First-principles data

## RbAgGaF6 (C2), (100) surface, 8.6 Å film
GGA-PBEsol results
γ_surf: 0.27 J/m²

## La2NiZnO6 (R-3), (11-20) surface, 11.0 Å film
r²SCAN results
IP: 6.38 eV

## Au1 Co2 Zr2 (P4/mbm, No. 127)
SevenNet-l3i5 (machine-learned potential) results
lowest zone-centre optic mode frequency (negative when imaginary): 53.51 1/cm

## KTlCl4 (I41/a)
GGA-PBEsol results
average volume per atom: 29.8 Å³/atom
experiment: volume 30.33 Å³/atom (diffraction)

## Nb2 W5 (0001) surface (R-3m, No. 166), film thickness 19.3 Å
r²SCAN results
⟨dNN⟩: 2.687 Å
distance between the top and bottom atomic planes of the slab: 18.00 Å
minimum interatomic distance: 2.514 Å

## hexagonal Sb2Te (P-3m1), Mn substituting for Sb (site 3 of 3), 1 in 24
r²SCAN+rVV10 results
density of states within about 0.4 eV of the Fermi energy: 0.203 states/eV per atom
spin polarization near the Fermi level: 24.00 %
total spin magnetic moment of the cell: 4.592 Bohr magnetons
largest atomic spin magnetic moment: 4.371 Bohr magnetons

## Co2 Fe7 (P-3m1, No. 164)
EAM (force field) results
average volume per atom: 11.6 Å³/atom

## In3AlAs4 (Pm), Ge substituting for Al (site 1 of 2), 1 in 4
MACE-MPA-0 (machine-learned potential) results
ΔE_sub: 1.38 eV

## Ag1 Cd1 In1 S3 (010) surface (Cm, No. 8), film thickness 4.1 Å
HISS results
IP: 6.65 eV

## Cs3 F6 Y1 (P-1, No. 2), substitutional Cl on the F site (ClF) (site 1 of 3), 1 out of 18
SevenNet-l3i5 (machine-learned potential) results
ΔE_sub: 1.91 eV

## Ag3 O8 Pd1 Sc3 (C2/m, No. 12), substitutional Cu on the Ag site (CuAg) (site 2 of 2), 1 out of 6
HSE results
ΔE_sub: -0.39 eV

## Co6 Ir6 Mo1 Nb3 (Imm2, No. 44)
PET-OMat-S (machine-learned potential) results
vt (polycrystal): 3.055 km/s
ΘD (elastic): 423.0 K

## Cs2 Se4 Tl1 V1 (100) surface (I-42m, No. 121), film thickness 12.7 Å
vdW-DF2 results
IP: 5.26 eV

## Sc6Ge2PTe3 (C2/m), neutral Te vacancy (site 1 of 2), 36-atom cell, from the pure elements
r²SCAN+SOC results
remark: doubtful: it includes the strain energy of another functional's geometry
E_f: 3.78 eV

## Rb2 Sn1 Te4 Zn2 (010) surface (C2/m, No. 12), film thickness 8.9 Å
GGA-PBEsol results
γ_surf: 0.29 J/m²

## Ti3Al (P63/mmc), Pd substituting for Al, 1 in 6
r²SCAN results
ΔE_sub: 0.68 eV

## Ag3 Ca2 Sc1 (P4/mmm, No. 123), substitutional In on the Ag site (InAg) (14-fold site), 1 out of 12
r²SCAN+D3(BJ)-ATM results
ΔE_sub: -0.44 eV

## Al9 Nb1 Ta1 W1 (Fmm2, No. 42), neutral W-on-Al antisite (WAl) (next to 8 Al, 2 Nb and 2 Ta), 36-atom simulation cell, with respect to the elemental phases
PET-OMAD-S (machine-learned potential) results
E_f: 1.52 eV

## Al1 As1 Ga2 Se3 (010) surface (Cm, No. 8), film thickness 7.7 Å
HSE12 results
remark: doubtful: the cells may differ in a second way, such as a distortion that only some of them made, so their differences needn't come from the stated change
calculated direct band gap: 2.907 eV

## C2 Cu1 Rb1 (P42/mmc, No. 131), substitutional Ge on the C site (GeC), 1 out of 16
LDA results
remark: doubtful: it includes the strain energy of another functional's geometry
ΔE_sub: 1.85 eV

## As6 Ga1 In5 (P3m1, No. 156), neutral In vacancy (VIn) (site 4 of 5), 36-atom simulation cell, with respect to the elemental phases
vdW-DF2 results
remark: doubtful: it includes the strain energy of another functional's geometry
E_f: 1.29 eV

## CrAl3 (P63/mmc), (0001) surface, 4.5 Å film
r²SCAN results
remark: doubtful
work function φ: 4.36 eV

## Se8 Sn3 Te1 (R-3m, No. 166), sheet, 1 monolayer
LDA results
remark: doubtful: it includes the strain energy of another functional's geometry
formation energy: -0.19 eV atom⁻¹

## Hf1 O7 Sc2 Si1 (Cm, No. 8), neutral Hf vacancy (VHf), 44-atom host supercell
BLYP results
total spin magnetic moment of the cell: 4 Bohr magnetons
largest atomic spin magnetic moment: 0.690 Bohr magnetons